Crystal, Symmetry, System, Theory, Remark, Result, measured
hexagonal Au5Sr, "P6/mmm, no. 191", -, LDA, "doubtful: the k-mesh, or the interpolation on it, may be too coarse", cell volume per atom 20.4 Å³/atom, volume 21.10 Å³/atom (diffraction)
TiSe, Pnma, "(001) surface, 6.2 Å film", PBEsol, -, DOS near E_F (about ±0.2 eV) 1.006 states/eV per atom, -
rock-salt PbTe, -, "(110) face, 11.5 Å film", PBEsol, -, surface formation energy 0.43 J/m², -
galena (PbS), Fm-3m, "(001) surface, 14.9 Å film", revTPSS, doubtful: it includes the strain energy of another functional's geometry, surface formation energy 0.23 J/m², -
tetragonal CN2Ti3, "I4/mmm, no. 139", "(001) face, 6.4 Å film", PBEsol, -, surface formation energy 1.37 J/m², -
thortveitite-type As2Mg2O7, -, "(110) face, 10.2 Å film", SevenNet-0 (machine-learned potential), "doubtful: the cells may differ in a second way, such as a distortion that only some of them made, so their differences needn't come from the stated change", surface formation energy 0.48 J/m², -
C49-Si2Ti, -, "(001) face, 3.6 Å film", LDA, doubtful: it includes the strain energy of another functional's geometry, surface formation energy 2.05 J/m², -
CoRu, -, "(001)-oriented slab, about 12 Å thick, with Mn for the outermost Ru", r2SCAN, -, DOS near E_F (about ±0.2 eV) 1.032 states/eV per atom; spin polarisation near the Fermi level -2.60 %; maximum spin magnetic moment on a single atom 3.623 μ_B, -
ferroelectric orthorhombic O2Zr, -, "(010) face, 15.3 Å film", revPBE, -, electron affinity χ 3.52 eV, O2Zr (phase not stated): electron affinity 2.4 eV
Co, Fm-3m, -, PBE, -, magnetic moment 1.66 Bohr magnetons per atom, "saturation moment per atom 1.7 μB (fcc, bulk phase value)"
AsGaInP, -, "(11-20)-oriented slab, about 8 Å thick (on the ordered crystal's own axes)", HSE06@PBE, -, calculated bandgap 2.06 eV, -
monoclinic ordered W0.5Mo0.5Te2, "Cm, no. 8", "2D form, 1 layer", revTPSS, -, calculated bandgap 1.03 eV, -
tetragonal ordered Hf0.2Zr0.8O2, "I4/m, no. 87", "point defect Y_{Hf}, 1 in 4", WC, doubtful: it includes the strain energy of another functional's geometry, substitution energy E_sub 1.93 eV, -
CoCu, -, "(11-20) film, about 7 Å thick, with Al for the outermost Co", PBEsol, -, DOS near E_F (about ±0.2 eV) 0.827 states/eV per atom; spin polarisation near the Fermi level -43.48 %, -
LiCd, Fd-3m, "(311) surface, 7.8 Å film", PBE+D3(BJ), doubtful: it includes the strain energy of another functional's geometry, surface formation energy 1.06 J/m², -
tetragonal NiRu, "P4/mmm, no. 123", "(110) face, 10.9 Å film", r2SCAN, -, surface formation energy 2.80 J/m², -
In2NP, R3m, -, r2SCAN, -, DOS near E_F (about ±0.4 eV) 0.079 states/eV per atom, -
trigonal Al3NiPd, "P3m1, no. 156", -, revPBE, -, DOS near E_F (about ±0.2 eV) 0.245 states/eV per atom, -
ordered Ga0.6Al0.4Sb, -, "(11-20)-oriented slab, about 9 Å thick ({110} on the underlying cubic axes), with As for the outermost Sb", HSE06@PBE, -, VBM depth below vacuum 5.11 eV, -
tetragonal ordered Sn0.5Si0.5O2, "I4_1md, no. 109", -, r2SCAN, -, electron band mass 0.30 m0, -
hexagonal Al5Mo, "P6_322, no. 182", "point defect Cd_{Al} (site 2 of 3), 1 in 30", SCAN, doubtful: it includes the strain energy of another functional's geometry, substitution energy E_sub 1.36 eV, -
orthorhombic BaO6PbSn2, "Pmm2, no. 25", -, PBEsol, -, ΔE_f -1.77 eV atom⁻¹, -
monoclinic CGe2Si3, "Cm, no. 8", "point defect N_{C} (site 2 of 2), 1 in 6", PBEsol, -, DOS near E_F (about ±0.4 eV) 0.106 states/eV per atom, -
LiLaSb2, P4/nmm, "Y substituting for La, 1 in 8", PBEsol, -, substitution energy E_sub 0.40 eV, -
trigonal CHfNW, "P3m1, no. 156", "point defect Va_{N}⁰, 36-atom cell, from the pure elements", PBE, -, formation energy 3.36 eV, -
TiSi, Cmmm, "(100) surface, 7.2 Å film", PBEsol, doubtful: it includes the strain energy of another functional's geometry, surface formation energy 1.72 J/m², -
tetragonal Bi2O2Se, "I4/mmm, no. 139", -, PBEsol, -, calculated bandgap 0.45 eV, -
rhombohedral AlIn2O6Sc, "R3, no. 146", -, PBEsol, -, VRH shear modulus G 77.14 GPa; Hill Young's modulus E_H 203.1 GPa; stiffness matrix element C11 321.2 GPa; stiffness matrix element C12 164.4 GPa; stiffness matrix element C13 116.5 GPa; stiffness matrix element C33 250.8 GPa, -
hexagonal HfN4NbZr2, "P-6m2, no. 187", "point defect O_{N} (next to 3 Nb and 3 Zr), 1 in 16", PBEsol, -, DOS near E_F (about ±0.4 eV) 0.337 states/eV per atom, -
rhombohedral Co2NbSb2Sc, "R3m, no. 160", -, PET-OMat-S (machine-learned potential), -, K_0 136 GPa, -
orthorhombic O4Sn3Zn, "Pmm2, no. 25", -, PBE+D3(BJ), -, electron band mass 0.49 m0, -
monoclinic PtS2Se2Zr, "Pm, no. 6", -, PBE, -, hole effective mass (harmonic mean over directions) 0.702 m0, -